crystal  space group  case  experimental value  theory  calculated E_g [eV]
Cu3Si  -  (0001)-oriented film, thickness of about 8 Å, with substitution of the outermost Cu by Ag  -  HSE06  0.00
YZn2Ga2 (100) surface  I4/mmm, tetragonal  slab thickness = 8.1 Å  -  PBEsol  0.00
ZrTi2Nb6 (010) surface  C2/m, monoclinic  slab thickness = 4.6 Å  -  PBEsol  0.00
BaAuGa2  -  (001)-oriented film, ca. 14 Å thick, in the ordered crystal's own setting  -  MS-B86bl  0.00
Nb3Ru4Al (110) surface  P4/mmm, tetragonal  slab thickness = 4.3 Å  -  r2SCAN+SOC  0.00
HfCuSi2  P4/nmm  (100) surface, 9.1 Å film  -  LDA  0.00
Ca2NBr (11-20) surface  R-3m, rhombohedral  slab thickness = 5.5 Å  -  HSE06@PBE  1.42
ScVO4  P2/c, monoclinic  -  ScVO4 (I41/amd): optical gap = 3.49 eV (77 K, lowest band of the luminescence excitation spectrum)  HISS  4.07
Rb2CaBr4  C2/m  (001) surface, 8.1 Å film  -  HSE06  5.03
Al6P5Sb  C2  (100) surface, 17.7 Å film  -  HSE06  1.45
InGaTe2  P3m1, trigonal  two-dimensional (2D) nanosheet, 2 monolayers  -  HSE06+D3  1.58
Hf3C2N (10-10) surface  P-3m1, trigonal  slab thickness = 11.2 Å  -  PBEsol  0.00
Sc3NiAl3Si2 (10-10) surface  P-62m, hexagonal  slab thickness = 11.3 Å  -  LDA  0.00
Sr2Ru3O8 (110) surface  C2/m, monoclinic  slab thickness = 5.4 Å  -  PBEsol  0.00
MgCdSTe (11-20) surface  R3m, rhombohedral  slab thickness = 10.8 Å  -  HSE06  2.25
Cu2InAlTe4  I-42m  (100) surface, 12.2 Å film  -  HSE06  1.39